Computed values

With HSE06, we obtain for TiBa3S4O (R3m) a lowest optical phonon frequency at Γ (imaginary shown as negative) of 35.86 cm^-1.
With r²SCAN+rVV10, we obtain for Sb2S2Te (R3m) a formation energy per atom of -0.26 eV atom⁻¹.
With HISS+SOC, we obtain for Pb3GeO8 (R-3) (on the lattice of Sn3GeO8) a calculated lowest direct band-gap energy E_dir of 2.353 eV.
With SevenNet-0 (machine-learned potential), we obtain for In2La4O (I4/mmm) a formation energy per atom of -1.15 eV atom⁻¹.
Calculations on CdAg2O4 (I41/a) with N12 yield an average volume per atom of 12.4 A^3/atom.
Calculations on ZnBeTe2 (I-42d) with HSE06 yield a formation energy per atom of -0.55 eV atom⁻¹.
Calculations on L11 PdPt with HSE03 yield a calculated Eg of 0.00 eV.
Calculations on LiBa4B3N6 (Im-3m) with HSE06 yield a density ρ of 4.634 g/cm³, a mean nearest-neighbour distance of 1.860 Å, a unit cell dimension a of 7.841 Å and an average Ba-site bond length (6 nearest neighbors) of 2.840 Å. As measured, it has a density of 4.564 g/cm³ (cubic, X-ray density) and a = 7.88 Å (powder, X-ray diffraction).
With HSE06, we obtain for Ti2Pt2Ni2InAl (P-4m2) (remark: without LO-TO splitting) a highest-frequency Γ mode without LO–TO splitting of 320 cm^-1.
With HISS, we obtain for CoPdNi2 (R3m) (+2.4% biaxial strain in the (0001) plane, other dimensions held) (remark: doubtful: the cell isn't fully relaxed) a calculated Eg of 0.00 eV.
Calculations on wurtzite InN (P63mc) (-0.8% uniaxial strain along [11-20]) with vdW-DF2 yield a lowest optical phonon frequency at Γ (imaginary shown as negative) of 82.41 cm^-1.
Calculations on AlPdGa (P-6m2) with r2SCAN yield an average volume per atom of 15.3 A^3/atom.
Calculations on Zn2KRbSb2 (P-3m1) with PBEsol yield an elastic modulus C13 of 8.70 GPa, an elastic modulus C33 of 32.58 GPa, an elastic modulus C44 of 12.65 GPa, a Poisson's ratio from the Hill-averaged bulk and shear moduli of 0.220, a longitudinal sound velocity vl (polycrystalline) of 3.543 km/s and a polycrystalline shear wave velocity of 2.123 km/s.
Calculations on chlorogermane (Cmc21) with G0W0+BSE yield a binding energy Eb of the lowest-energy direct exciton of 1.556 eV, an excitation energy of the lowest-lying bright excitonic state of 6.814 eV and a RI at 589 nm (incl. excitons) of 1.655.
With r2SCAN, we obtain for HgCd4O5 (I4/m) a lowest optical phonon frequency at Γ (imaginary shown as negative) of 84.04 cm^-1.
With HSE06, we obtain for LiInTe2 (P-3m1) (-1.5% uniaxial strain along [11-20]) (remark: without LO-TO splitting) a highest-frequency Γ mode without LO–TO splitting of 242 cm^-1.